Computed values

Calculations on a sheet of MgI2 with hybrid DFT (HSE06) yield an electron affinity of 2.55 eV.

With MACE-MPA-0 (machine-learned potential), we obtain for LiNbO3-type TiMgO3 a volume of 10.6 Å³/atom. Experiment gives TiMgO3 (R-3) a volume of 10.25 Å³/atom (diffraction).

Calculations on MoIrO5 (Pm, No. 6) with DFT (r2SCAN) yield a density of states within about 0.4 eV of the Fermi level of 0.273 states/eV per atom.

Calculations on a neutral O vacancy (next to 1 Ir and 2 Ti) in TiIrO4 (Cmmm) (24-atom cell, from the pure elements) with SevenNet-0 (machine-learned potential) yield a formation energy of 3.08 eV.

Calculations on the CuScTe2(11-20) surface (P3m1, No. 156) (8.5 Å thick film) with DFT (PBE) yield an ionization potential of 4.94 eV.

Calculations on the CaAl2Si2-type Cd2BaAs2(10-11) surface (13.9 Å thick film) with DFT (LDA) yield an electron affinity of 4.00 eV.

With DFT (PBE), we obtain for a Va_Si⁰ center (site 6 of 6) in Ti2ZrHfSi8 (Amm2, No. 38) (36-site supercell, all Δμ = 0 relative to the elemental phases) (remark: doubtful: it includes the strain energy of another functional's geometry) a formation energy of 1.46 eV.

With DFT (PBEsol), we obtain for the w-BN(11-20) surface (3.8 Å thick film) an ionization potential of 6.25 eV.

With WC, we obtain for the (110) surface of Li2AuGa (F-43m) (6.5 Å film) (remark: doubtful: it includes the strain energy of another functional's geometry) a surface energy of 1.02 J/m2.

With PBE+D3(BJ), we obtain for an I_Te center in 1T-TiTe2 (1/18 substitution) a density of states within about 0.4 eV of the Fermi level of 0.525 states/eV per atom.

Calculations on a two-dimensional crystal of WSTe (R3m, No. 160) (number of layers: 1) with PBE+D3(BJ) (remark: doubtful) yield an electron affinity of 4.43 eV.

With PBE+D3(BJ), we obtain for a sheet of HfTaSe4 (C2/m) (1 layer) a cleavage energy of 0.53 J/m2.

With DFT (PBE), we obtain for a C_N center (next to 3 Al and 3 Y) in AlSc2Y2N5 (R3m, No. 160) (with 20% carbon) (remark: doubtful: the moment doesn't fit the electron count, so bands are partly filled on this k-mesh) a net spin moment of the cell of 0.671 μB and a largest spin moment on one atom of 0.392 μB.

Calculations on Si2C (Pm, No. 6) with PET-MAD-S 1.6 (machine-learned potential) yield a volume of 13.2 Å³/atom.

With DFT (PBE), we obtain for the (100) surface of Cd2ZnS3 (I-4m2) (8.1 Å film) a surface energy of 0.36 J/m2.

Calculations on a B_i⁰ center in C49 TiSi2 (Cmcm, No. 63) (cell size N_atoms = 30) with DFT (PBEsol) yield a largest shift of a host atom of 0.239 Å.

With rSCAN, we obtain for a sheet of Nb4Se3S5 (remark: doubtful) a density of states within about 0.4 eV of the Fermi level of 0.650 states/eV per atom.

With revPBE+D3(BJ), we obtain for a neutral Cu interstitial in InGa2Al3As6 (Pm) (24-atom cell, from the pure elements) (remark: doubtful: it includes the strain energy of another functional's geometry) a formation energy of 1.88 eV.

With DFT (r2SCAN), we obtain for a neutral Y-on-Ta antisite in M'-YTaO4 (P2/c) (24-atom cell) a mean outward shift of the defect site's first shell of neighbours of 0.200 Å and a largest shift of a host atom of 0.369 Å.

Calculations on the VTiGe4(110) surface (F222, No. 22) (4.3 Å thick film) with rSCAN (remark: doubtful: it includes the strain energy of another functional's geometry) yield a surface energy of 0.99 J/m2.

Calculations on the TiS(11-20) surface (P-6m2, No. 187) (6.5 Å thick film) with DFT (PBE) yield a surface energy of 1.59 J/m2.

With SevenNet-l3i5 (machine-learned potential), we obtain for a Bi_Ge center in Sn3Ge2SiN8 (Imm2, No. 44) (1/4 substitution) a substitution energy of 2.66 eV.

Calculations on a Si_Al center in InAlMg2 (P2/m, No. 10) (1/8 substitution) with DFT (PBEsol) yield a substitution energy of 0.26 eV.

Calculations on GeSi3 (R3m, No. 160) with DFT (LDA) yield a theoretical widest gap near the Fermi level of 0.495 eV and a theoretical gap between filled and empty levels of 0.495 eV.

With SCAN, we obtain for a P_Se center (site 1 of 3) in CuLa3GeSe7 (P63, No. 173) (1/14 substitution) (remark: doubtful: it includes the strain energy of another functional's geometry) a substitution energy of 2.27 eV.

With DFT (PBE), we obtain for the (100) surface of Au3In (Pmmn) (9.6 Å film) a surface energy of 0.63 J/m2.

With DFT (PBE), we obtain for the wurtzite CdTe(11-20) surface (P63mc, No. 186) (9.3 Å thick film) a surface energy of 0.17 J/m2.

With WC, we obtain for the Cd2Y(11-20) surface (P6/mmm, No. 191) (12.4 Å thick film) (remark: doubtful: it includes the strain energy of another functional's geometry) a surface energy of 1.19 J/m2.

Calculations on a Se_Cl center (next to 4 Br, 4 Cl and 3 La) in La2Cl3Br3 (Pm, No. 6) (with 8.33% selenium) with PBE+D3(BJ) yield a net spin moment of the cell of 1 μB and a largest spin moment on one atom of 0.821 μB.

With DFT (LDA), we obtain for the wurtzite GaAs(10-10) surface (3.4 Å thick film) an ionization potential of 5.49 eV. Measurements on GaAs (F-43m) find an ionisation energy of 5.5 eV (photoemission threshold).

With rev-vdW-DF2, we obtain for a two-dimensional crystal of PtSnSe4 (P2/m, No. 10) (number of layers: 1) an ionization potential of 5.63 eV.

Calculations on a N_O center (next to 2 Hf) in ZrHfO4 (P-4m2, No. 115) (doped with 25% nitrogen and biaxially strained by -1% in the (001) plane) with DFT (PBEsol) (remark: doubtful: the moment doesn't fit the electron count, so bands are partly filled on this k-mesh) yield a net spin moment of the cell of 0.559 μB and a largest spin moment on one atom of 0.304 μB.